Computed values

BaPt4Cd (F-43m) | r2SCAN | volume: 19.6 Å³ per atom
zinc blende SiGe (F-43m, no. 216), +1.5% uniaxial strain along [110] | GFN1-xTB (tight binding) | volume: 23.3 Å³ per atom
Ge3Si6C (Cm, no. 8), +3% uniaxial strain along [001] | HSE06 | volume: 19.1 Å³ per atom
Mg4ZnTe5 (R3m) | r2SCAN+D4 | volume: 32.3 Å³ per atom
Ga2AlBP4 (R3m, no. 160), -1.5% biaxial strain in the (11-20) plane | GFN1-xTB (tight binding) | volume: 19.3 Å³ per atom
PtSSe (P-3m1, no. 164) | HSE06+D3(BJ) (remark: doubtful: it relaxed to a cell whose proportions differ from the given one's by over 8%) | volume: 18.0 Å³ per atom
AgCu2Al (P-6m2, no. 187) | r2SCAN | volume: 13.9 Å³ per atom
NaAlSnSe4 (I-4, no. 82) | SCAN | volume: 29.3 Å³ per atom
MgSiO3 (C2/m, no. 12) | r2SCAN | volume: 9.9 Å³ per atom [measured: MgSiO3 (Pbca): volume = 10.40 Å³/atom (diffraction)]
TiSiC2 (P-4m2, no. 115), -1% uniaxial strain along [110] | PET-MAD-S 1.6 (machine-learned potential) | volume: 11.7 Å³ per atom
Y2Zn2AsSbO2 (P4mm, no. 99) | r2SCAN+rVV10 | volume: 18.1 Å³ per atom
La2InCuSi2 (P-6m2) | HSEsol+SOC | volume: 22.9 Å³ per atom